How well do first-principles methods describe CsKMo3O10 (P-1)?

Volume. Calculations give 16.95 Å³/atom with r2SCAN. Experiment gives 16.22 Å³/atom (293 K, diffraction).